formula & space group & system & functional & remark & result & experiment \\
\hline
CaY2Cu2Au & I4mm & - & MACE-MPA-0 (machine-learned potential) & - & G_VRH 28.85 GPa; VRH Young's modulus 73.78 GPa; C11 99.49 GPa; C12 31.87 GPa; C13 35.81 GPa; C33 93.89 GPa & - \\
Mn4Zn3GaGe4 & Amm2 & - & PET-OMat-S (machine-learned potential) & without LO-TO splitting & highest phonon wavenumber at q = 0 (without LO–TO splitting) 279 cm-1 & - \\
HfGe & Fm-3m & - & DFT (PBEsol) & doubtful: two programs disagree under PBEsol & electrical resistivity at 300 K 32.8 μΩ cm & HfGe (Pnma): resistivity 160 μΩ cm (polycrystal, 293 K, four-probe) \\
TiRhAs & F-43m & - & DFT (PBEsol) & - & lowest optical phonon frequency at Γ (imaginary shown as negative) 217.6 cm-1; average high-frequency dielectric constant 18.55; directionally averaged long-wavelength refractive index 4.307; Δn (n_e − n_o) 0.000 & - \\
BaCa3Se4 & Cmmm & on the lattice of BaCa3S4 & DFT (PBEsol) & - & static k value 11.7 & - \\
TaSnS3Se & P3m1 & - & HSE06+D3(BJ) & - & theoretical electronic band gap 0.00 eV & - \\
Ti3TaSn2 & P-3m1 & - & optPBE-vdW & - & formation energy per atom -0.26 eV per atom & - \\
Ag2CuSiTe4 & I-42m & - & MACE-MPA-0 (machine-learned potential) & - & lowest optical phonon frequency at Γ (imaginary shown as negative) 44.24 cm-1 & - \\